With DFT-r2SCAN, we obtain for Mg₄Rh₇As₆ in Im-3m a calculated E_g of 0.00 eV.
Calculations on Li₄Br₃Cl in Pm-3m (gap: HSE06, wavelength: 193, thickness: 500) with r2SCAN+rVV10 with independent particles and HSE06's gap, at 193 nm yield a sub-direct-gap refractive index n(193 nm) of 2.30 and a birefringence Δn at 193 nm for a photon energy below the direct gap of 0.000.
Calculations on Li₂ZrF₆ (dilithium hexafluorozirconate) in P4₂/mnm with DFT-r2SCAN yield a cell volume per atom of 11.5 Å^3/atom. In experiments on Li2ZrF6 (P-31m), the volume is 11.09 Å³/atom (diffraction).
With DFT-r2SCAN, we obtain for BeHI in Pna2₁ a total magnetic moment per atom of 0.00 μB per atom.
With DFT-r2SCAN, we obtain for LiClF₂ in C2 a high-frequency dielectric constant ε_∞ (r2SCAN) of 2.49.
Calculations on ScSBr in Pmmn with DFT-r2SCAN yield a calculated Kane energy E_P of the lowest direct interband transition of 0.00 eV.
With r2SCAN+rVV10, we obtain for HfSnTe₄ in Pmn2₁ a formation energy from the elements of -0.55 eV per atom.
With optB86b-vdW, we obtain for Hg3HfTe2F6 in P-3m1 a total magnetic moment per atom of 0.00 μB per atom.